Computed values

Formula; Space group; Case; observed; Method; Result
ZrIrSi; Pnma; (112)-oriented surface; -; DFT (r2SCAN); surface energy per unit area 2.15 J/m²
ordered BeTe0.5Se0.5; I-42d; -; -; the RPA on the bulk modulus (on r²SCAN's orbitals); random phase approximation (RPA) bulk modulus B 71.6 GPa
LSO (Lu2SiO5); -; (10-1)-oriented surface; -; DFT (r2SCAN); surface energy per unit area 1.15 J/m²
cubic double perovskite Ba2YNbO6; -; -; volume = 14.99 Å³/atom (diffraction); DFT (r2SCAN); atomic volume 15.1 A^3/atom
double perovskite Sr2CuTeO6; -; -; -; r²SCAN+U; magnetic moment per atom 0.00 μB per atom
Co5GaS8; F-43m; (100) surface; -; DFT (r2SCAN); surface energy per unit area 0.79 J/m²
Lu2MnSe4; Fd-3m; -; -; DFT (r2SCAN); magnetic moment per atom 0.00 μB per atom
SrCaO2; P4/mmm; -; -; DFT (r2SCAN); magnetic moment per atom 0.00 μB per atom
MnPtAl; P6_3/mmc; (10-13)-oriented surface; -; DFT (r2SCAN); workfunction 4.30 eV
V6O13; C2/m; -; density = 3.92 g/cm³; r²SCAN+U; "calculated density 3.92 g/cm³; ΔE vs. competing phases -5 meV per atom; electronic DOS g(EF) 0.10 per eV per atom"
CaRu2Ga2B; P4/mmm; -; -; DFT (r2SCAN); atomic volume 15.9 A^3/atom
C6H3O4N2Cl; C2/c; -; -; hybrid DFT (HSE06); calculated Eg^dir 3.53 eV
L21 Co2FeSi; -; -; saturation moment per atom = 1.492 μB (L2_1 Heusler, 5 K, SQUID magnetometry); DFT (r2SCAN); magnetic moment per atom 1.50 μB per atom
Fe4CoAl; P4/mmm; -; -; PBEsol+DMFT at 600 K with a fixed double counting; "percentage of magnetic-ion-derived states at the poorer edge of the DMFT gap Eg, reported as 0 if Eg is zero or set by a wide band 0.00 %; mean persistent Fe moment (DMFT) 1.62 μ_B"
Ti8C5; R-3m; -; -; DFT (r2SCAN); magnetic moment per atom 0.00 μB per atom
AgVTeO5; P2_1/c; -; -; r²SCAN+U; bulk elastic modulus 46 GPa